Computed values

Task: estimate the GGA-PBEsol result for CuIn2Sn2 [C2/c].
Answer: enthalpy of formation 0.0 eV per atom

Q: What does GGA-PBE give for YSc6GaN8 [Pmm2]?
A: The enthalpy of formation is -1.6 eV per atom.

Q: What does SevenNet-l3i5 (machine-learned potential) give for Co3IrSi4 [R3]?
A: The enthalpy of formation is -0.6 eV per atom.

Q: What does MACE-MPA-0 (machine-learned potential) give for TaNSe [P21/c] (remark: without LO-TO splitting)?
A: The highest optical phonon frequency at Γ is 663 cm⁻¹.

Q: What does SevenNet-0 (machine-learned potential) give for Sr2SnRuO6 [I4/m]?
A: The lowest Γ-point phonon frequency excluding acoustic modes (imaginary reported as negative) is -81.17 cm⁻¹.

Task: estimate the GGA-PBEsol result for Cr [Im-3m].
Answer: single-crystal elastic constant C44 115.9 GPa, Hill-averaged Poisson ratio 0.283, polycrystalline longitudinal elastic wave velocity v_l 7.854 km s⁻¹, transverse wave speed c_T in a polycrystalline solid 4.319 km s⁻¹ and Debye temperature from elastic wave velocities 641.3 K
In the lab, it shows a C44 of 100.8 GPa (single crystal, 300 K), a Poisson's ratio of 0.21 (293 K), a longitudinal speed of sound of 6.65 km/s (isotropic), a transverse speed of sound of 4.03 km/s (polycrystal, 293 K) and a Debye temperature of 630 K (low-temperature value).

Task: estimate the r²SCAN result for Co2InSb [Fm-3m] (at 4 GPa).
Answer: DOS near E_F (about ±0.2 eV) 0.288 states/eV per atom, Fermi velocity averaged over the Fermi surface 5.098 10⁵ m/s, spin polarization near the Fermi level 10.56 % and maximum spin magnetic moment on a single atom 1.063 μ_B

Task: estimate the PET-OMat-S (machine-learned potential) result for TlGaPAs [P3m1].
Answer: single-crystal elastic constant C44 23.23 GPa

Task: estimate the SevenNet-l3i5 (machine-learned potential) result for Pb3ZrHf2O9 [Amm2] (remark: without LO-TO splitting).
Answer: highest optical phonon frequency at Γ 721 cm⁻¹

Task: estimate the MACE-MPA-0 (machine-learned potential) result for Ti2Mo4Co7 [R3m] (remark: without LO-TO splitting).
Answer: highest optical phonon frequency at Γ 288 cm⁻¹

Task: estimate the rSCAN result for hexagonal boron nitride (under 3 GPa pressure).
Answer: calculated minimum vertical band gap 3.805 eV
In experiments on BN (hexagonal (layered), P63/mmc), the smallest direct gap is 6.42 eV (film, 300 K, photocurrent excitation spectroscopy).

Q: What does GGA-PBEsol give for β-tin(IV) nitride (+1% (0001) biaxial strain)?
A: The lowest Γ-point phonon frequency excluding acoustic modes (imaginary reported as negative) is 55.99 cm⁻¹.

Q: What does PET-OMAD-S (machine-learned potential) give for InVO4 [I-4m2]?
A: The volume per atom is 13 Å^3/atom.
In experiments on InVO4 (Cmcm), the volume is 13.53 Å³/atom (diffraction).

Task: estimate the DFT-LDA result for Fe2HfTiO6 [R3] (at 1.5 GPa).
Answer: change in cell volume -4.681 %

Task: estimate the PET-OMAD-S (machine-learned potential) result for ordered Cd0.5Hg0.5Te [P-4m2].
Answer: enthalpy of formation -0.3 eV per atom

Q: What does GGA-PBE give for InAlAsSb [Pmm2]?
A: The density is 4.737 g/cm³, the mean nearest-neighbour distance is 2.617 angstrom, the cell length a is 4.348 angstrom, the cell parameter along the b axis is 4.398 angstrom, the unit-cell parameter c is 6.205 angstrom and the average Al-site bond length (4 nearest neighbors) is 2.613 angstrom.

Q: What does GGA-PBE give for RuCoNiSi6 [I4mm]?
A: The volume per atom is 14 Å^3/atom.

Q: What does GGA-PBE give for Re2FeCu [Pmm2] (-3.6% uniaxial strain along [001])?
A: The total magnetic moment per atom is 0.3 μB/atom.

Task: estimate the GGA-PBE result for Cd3SeTe2 [I-4m2].
Answer: volume per atom 34 Å^3/atom

Q: What does HSE give for Ba2TiSnO6 [P4/mmm]?
A: The calculated band gap E_g is 3.2 eV.

Task: estimate the GGA-PBEsol result for alpha-germanium monotelluride [R3m] (-2% (0001) biaxial strain) (remark: without LO-TO splitting).
Answer: highest optical phonon frequency at Γ 129 cm⁻¹
In the lab, unstrained GeTe (rhombohedral, R3m) shows a highest zone-centre phonon of 140 cm⁻¹ (A1 mode, Raman).

Task: estimate the HSE result for BaSrHfTiO6 [F-43m] (under 20 GPa pressure).
Answer: calculated band gap E_g 4.3 eV

Q: What does GGA-PBE give for ordered Ga0.75Al0.25As [Cm] (uniaxial strain ∥ [001]: +4.5%)?
A: The harmonic mean of the directional hole effective masses is 0.585 m_0.

Task: estimate the GGA-PBE result for Ga5AlN6 [P31m] (+0.75% biaxial strain in the (0001) plane) (remark: without LO-TO splitting).
Answer: highest optical phonon frequency at Γ 664 cm⁻¹